Relaxed structures from a DFT study of W on In's site in ZnInGaO4 (R3m); ordered model

They can include metastable forms, forms that only their symmetry keeps from distorting, and reference structures, such as a clean host or a free molecule. Many lattices were held, and may come from another functional.

A supercell with the defect (9 Ga, 8 In, 36 O, 1 W and 9 Zn atoms, charge +2, net moment 1 μB), relaxed in r2SCAN:
63
Lattice="-4.9757 -8.6182 0 -9.9514 0 0 3.3171 -3.8303 -8.603" pbc="T T T"
Zn -3.329 -9.555 -8.578
Zn -4.967 -6.714 -8.598
Zn -1.669 -6.706 -8.565
O -1.67 -10.51 -8.108
O -4.956 -4.805 -8.085
O -1.658 -4.778 -8.051
O 1.64 -4.798 -8.066
O -8.292 -10.53 -8.042
O -4.967 -10.516 -8.026
O -3.333 -7.667 -8.013
O 0.006 -7.672 -8.048
O -6.625 -7.649 -8.026
O -6.631 -3.832 -6.194
Ga -11.61 -10.559 -6.148
Ga -8.302 -10.535 -6.066
Ga -4.969 -10.532 -6.05
Ga -9.961 -7.668 -6.084
Ga -3.308 -7.662 -6.06
Ga -6.635 -7.644 -6.057
O -1.657 -6.701 -6.107
Ga -8.284 -4.78 -6.112
Ga -4.984 -4.778 -6.119
Ga -1.658 -4.789 -6.081
O -9.986 -9.601 -6.031
O -6.638 -9.567 -6.025
O -3.282 -9.599 -6.018
O -8.301 -6.686 -6.015
O -4.972 -6.678 -6.005
O -3.335 -3.839 -6.037
O 0.014 -3.834 -6.034
O -9.975 -7.674 -4.124
O -3.294 -7.672 -4.116
O -6.634 -7.605 -4.062
O -1.657 -4.805 -4.12
O -8.151 -4.681 -4.08
O -5.118 -4.675 -4.075
O -6.632 -2.168 -4.06
O -3.341 -1.914 -4.079
O 0.023 -1.914 -4.075
In -8.328 -6.71 -3.096
In -4.944 -6.712 -3.088
In -9.97 -3.835 -3.066
In -3.295 -3.83 -3.066
In -13.281 -9.568 -3.045
In -9.933 -9.567 -3.046
In -6.635 -9.566 -3.017
In -11.604 -6.707 -3.046
W -6.63 -3.831 -3.007
O -11.605 -8.676 -2.022
O -8.295 -8.591 -1.981
O -4.97 -8.599 -1.985
O -9.915 -5.738 -2.002
O -3.344 -5.738 -2.023
O -6.641 -5.49 -2.017
O -8.156 -2.976 -2.008
O -5.111 -2.971 -1.995
O -1.655 -2.878 -1.984
Zn -11.601 -8.614 -0.025
Zn -8.294 -8.603 -0.006
Zn -9.946 -5.735 -0.001
Zn -3.309 -5.743 -0.038
Zn -1.657 -2.878 -0.012
Zn -0.004 -0.009 -0.011

A supercell with the defect (25 Ga, 24 In, 100 O, 1 W and 25 Zn atoms, charge +2, net moment 1 μB), relaxed in r2SCAN:
175
Lattice="-8.2929 -4.7879 8.603 0 9.5758 8.603 -8.2929 4.7879 -8.603" pbc="T T T"
O -8.293 4.787 -6.164
Ga -9.932 3.842 -6.117
Ga -6.653 3.842 -6.117
Ga -8.293 6.678 -6.124
O -9.784 3.933 -4.058
O -6.801 3.933 -4.058
O -8.293 6.489 -4.055
In -13.281 1.909 -3.07
In -9.977 1.894 -3.071
In -6.608 1.894 -3.07
In -3.304 1.909 -3.07
In -11.639 4.781 -3.063
In -4.947 4.781 -3.063
In -9.962 7.687 -3.064
In -6.624 7.687 -3.064
In -8.293 10.545 -3.071
W -8.293 4.786 -2.984
O -11.574 2.891 -2.012
O -5.011 2.891 -2.012
O -8.293 3.085 -2.003
O -9.785 5.648 -1.999
O -6.8 5.648 -1.999
O -8.293 8.572 -2.015
Zn -9.957 -0.001 0.002
Zn -6.628 -0.001 0.002
Zn -11.623 2.866 -0.011
Zn -4.963 2.866 -0.011
Zn -9.942 5.743 0.044
Zn -6.643 5.743 0.044
Zn -3.311 5.741 0.003
Zn -8.293 8.633 -0.013
Zn -4.976 8.624 0.004
Zn -8.293 2.885 0.052
O -9.954 1.929 0.543
O -6.631 1.929 0.543
O -11.6 4.78 0.545
O -4.985 4.78 0.545
O -9.938 7.659 0.546
O -6.648 7.659 0.546
O -13.284 1.907 0.57
O -3.301 1.907 0.57
O -8.293 4.79 0.579
O -8.293 10.551 0.57
Ga -11.616 -0.958 2.521
Ga -8.293 -0.954 2.521
Ga -4.969 -0.958 2.521
O -9.96 0.005 2.502
O -6.625 0.005 2.502
Ga -13.288 1.904 2.538
Ga -9.959 1.915 2.535
Ga -6.626 1.915 2.535
Ga -3.297 1.904 2.538
O -11.633 2.86 2.525
O -8.293 2.868 2.507
O -4.952 2.86 2.525
Ga -14.932 4.781 2.521
Ga -11.614 4.782 2.535
Ga -4.971 4.782 2.535
Ga -1.653 4.781 2.521
O -13.27 5.735 2.503
O -3.315 5.735 2.503
O -9.957 5.75 2.509
O -6.629 5.75 2.509
Ga -13.266 7.658 2.522
Ga -9.948 7.669 2.536
Ga -6.638 7.669 2.536
Ga -3.319 7.658 2.522
O -11.603 8.623 2.502
O -8.293 8.648 2.531
O -4.982 8.623 2.502
Ga -11.609 10.539 2.52
Ga -4.976 10.539 2.52
Ga -8.293 10.558 2.537
O -13.302 -0.014 2.586
O -3.283 -0.014 2.586
O -14.96 2.848 2.59
O -1.625 2.848 2.59
Ga -8.293 4.79 2.557
O -9.948 11.528 2.59
O -6.637 11.527 2.59
O -11.611 -0.961 4.477
O -8.293 -0.951 4.473
O -4.974 -0.961 4.477
O -13.302 1.897 4.524
O -9.958 1.917 4.489
O -6.627 1.917 4.489
O -3.283 1.897 4.524
O -14.931 4.786 4.478
O -11.612 4.781 4.49
O -8.293 4.788 4.493
O -4.973 4.781 4.49
O -1.654 4.786 4.478
O -13.263 7.656 4.474
O -9.947 7.668 4.491
O -6.639 7.668 4.491
O -3.322 7.656 4.474
O -11.616 10.535 4.476
O -4.97 10.535 4.476
O -8.293 10.581 4.528
In -8.293 -2.874 5.529
In -14.928 8.618 5.53
In -1.657 8.618 5.53
In -9.945 0.003 5.553
In -6.64 0.003 5.553
In -11.603 2.877 5.578
In -8.293 2.873 5.571
In -4.983 2.877 5.578
In -13.263 5.749 5.555
In -9.952 5.747 5.57
In -6.634 5.747 5.57
In -3.322 5.749 5.555
In -11.612 8.612 5.556
In -8.293 8.613 5.578
In -4.973 8.612 5.556
O -9.957 -1.918 6.599
O -6.628 -1.918 6.599
O -11.626 0.95 6.626
O -8.293 0.951 6.625
O -4.959 0.95 6.626
O -13.283 3.818 6.627
O -9.951 3.831 6.627
O -6.634 3.831 6.627
O -3.302 3.818 6.627
O -14.933 6.697 6.599
O -11.615 6.706 6.626
O -8.293 6.705 6.627
O -4.97 6.706 6.625
O -1.652 6.697 6.599
O -13.268 9.583 6.6
O -9.949 9.598 6.624
O -6.636 9.598 6.624
O -3.317 9.583 6.6
Zn -9.95 -1.922 8.558
Zn -6.635 -1.922 8.558
Zn -8.293 0.947 8.599
Zn -4.981 0.953 8.606
Zn -9.951 3.83 8.601
Zn -6.634 3.83 8.601
Zn -3.316 3.836 8.607
Zn -14.932 6.707 8.559
Zn -11.618 6.708 8.599
Zn -8.293 6.703 8.601
Zn -4.968 6.708 8.599
Zn -1.654 6.707 8.559
Zn -13.274 9.579 8.561
Zn -3.311 9.578 8.561
O -8.293 -2.868 9.132
O -14.921 8.614 9.136
O -1.664 8.614 9.136
O -9.953 -0.03 9.164
O -6.632 -0.03 9.164
O -11.617 2.868 9.155
O -8.293 2.862 9.152
O -4.968 2.868 9.155
O -9.959 5.75 9.152
O -6.626 5.75 9.152
O -13.293 5.758 9.163
O -3.292 5.758 9.163
O -11.632 8.635 9.163
O -8.293 8.627 9.154
O -4.953 8.635 9.163
O -8.293 0.951 11.11
Ga -8.293 2.873 11.117
O -9.954 3.828 11.104
O -6.631 3.828 11.104
Ga -9.95 5.745 11.117
Ga -6.635 5.745 11.117
O -11.614 6.706 11.108
O -8.293 6.707 11.103
O -4.972 6.706 11.108
O -8.293 2.873 13.068
O -9.95 5.744 13.068
O -6.636 5.744 13.068
O -8.293 4.787 15.199
Zn -8.293 4.785 17.159

A supercell with the defect (9 Ga, 8 In, 36 O, 1 W and 9 Zn atoms, charge +2, net moment 1 μB), relaxed in HSE06:
63
Lattice="-4.9688 -8.6062 0 -9.9376 0 0 3.3125 -3.825 -8.6122" pbc="T T T"
Zn -3.328 -9.538 -8.588
Zn -1.665 -6.699 -8.581
O -1.667 -10.498 -8.124
O 0.006 -7.663 -8.05
O -4.952 -4.797 -8.09
O -1.655 -4.773 -8.054
O 1.641 -4.791 -8.07
O -8.281 -10.516 -8.046
O -4.962 -10.501 -8.029
O -3.326 -7.654 -8.01
O -6.617 -7.641 -8.031
Ga -11.592 -10.546 -6.178
O -6.621 -3.825 -6.191
Ga -8.291 -10.521 -6.072
Ga -4.962 -10.519 -6.056
Ga -9.947 -7.659 -6.091
Ga -3.301 -7.652 -6.065
Ga -6.627 -7.634 -6.066
O -1.653 -6.692 -6.103
Ga -8.272 -4.773 -6.122
Ga -4.977 -4.772 -6.128
Ga -1.655 -4.783 -6.087
O -9.976 -9.593 -6.038
O -6.629 -9.553 -6.024
O -3.273 -9.592 -6.028
O -8.289 -6.677 -6.021
O -4.967 -6.669 -6.01
O -3.331 -3.833 -6.043
O 0.015 -3.829 -6.042
O -9.958 -7.67 -4.131
O -3.29 -7.669 -4.123
O -6.626 -7.587 -4.063
O -1.653 -4.795 -4.126
O -8.144 -4.675 -4.085
O -5.104 -4.67 -4.08
O -6.623 -2.178 -4.057
O -3.338 -1.911 -4.082
O 0.024 -1.911 -4.08
In -11.587 -6.701 -3.068
In -8.32 -6.701 -3.112
In -4.933 -6.702 -3.106
In -9.955 -3.829 -3.075
In -3.291 -3.825 -3.077
In -13.265 -9.559 -3.049
In -9.916 -9.556 -3.048
In -6.626 -9.553 -3.033
W -6.62 -3.825 -3.025
O -11.588 -8.666 -2.043
O -8.281 -8.577 -1.998
O -4.964 -8.586 -2.006
O -9.903 -5.735 -2.024
O -3.336 -5.736 -2.046
O -6.633 -5.461 -2.026
O -8.153 -2.973 -2.021
O -5.095 -2.97 -2.01
O -1.652 -2.874 -2.002
Zn -3.302 -5.735 -0.053
Zn -11.585 -8.604 -0.033
Zn -8.282 -8.591 -0.013
Zn -9.934 -5.729 -0.013
Zn -8.272 -2.882 -0.002
Zn -1.655 -2.874 -0.021
Zn -0.004 -0.013 -0.026

A supercell with the defect (9 Ga, 8 In, 36 O, 1 W and 9 Zn atoms, charge +2, net moment 1 μB), relaxed in PBEsol:
63
Lattice="-4.9748 -8.6167 0 -9.9497 0 0 3.3166 -3.8296 -8.5971" pbc="T T T"
Zn -3.329 -9.555 -8.573
Zn -1.67 -6.706 -8.559
O -1.668 -10.507 -8.11
O 0.008 -7.67 -8.051
O -4.954 -4.806 -8.09
O -1.657 -4.776 -8.053
O 1.639 -4.798 -8.067
O -8.29 -10.53 -8.044
O -4.967 -10.518 -8.028
O -3.336 -7.666 -8.011
O -6.624 -7.647 -8.028
O -6.627 -3.832 -6.206
Ga -11.606 -10.557 -6.15
Ga -8.3 -10.533 -6.068
Ga -4.967 -10.531 -6.053
Ga -9.958 -7.665 -6.086
Ga -3.307 -7.66 -6.06
Ga -6.633 -7.642 -6.058
O -1.656 -6.701 -6.116
Ga -8.281 -4.778 -6.113
Ga -4.983 -4.777 -6.121
Ga -1.657 -4.789 -6.082
O -9.983 -9.598 -6.032
O -6.635 -9.564 -6.026
O -3.281 -9.599 -6.018
O -8.298 -6.683 -6.009
O -4.972 -6.673 -5.996
O -3.336 -3.839 -6.034
O 0.015 -3.835 -6.028
O -9.975 -7.672 -4.127
O -3.291 -7.67 -4.117
O -6.632 -7.602 -4.058
O -1.658 -4.809 -4.122
O -8.135 -4.673 -4.079
O -5.13 -4.664 -4.072
O -6.629 -2.173 -4.067
O -3.339 -1.913 -4.08
O 0.025 -1.913 -4.075
In -13.277 -9.568 -3.052
In -9.933 -9.567 -3.054
In -8.328 -6.71 -3.098
In -4.942 -6.713 -3.089
In -9.97 -3.837 -3.072
In -3.293 -3.83 -3.068
In -6.633 -9.565 -3.016
In -11.602 -6.708 -3.045
W -6.627 -3.833 -3
O -11.603 -8.68 -2.026
O -8.296 -8.593 -1.985
O -4.966 -8.601 -1.987
O -9.913 -5.74 -2.003
O -3.346 -5.74 -2.025
O -6.642 -5.489 -2.006
O -8.143 -2.986 -2.008
O -5.123 -2.979 -1.989
O -1.653 -2.879 -1.988
Zn -11.599 -8.614 -0.031
Zn -8.293 -8.603 -0.014
Zn -9.944 -5.734 -0.006
Zn -3.308 -5.742 -0.042
Zn -8.283 -2.884 -0.001
Zn -1.656 -2.876 -0.019
Zn -0.003 -0.009 -0.015
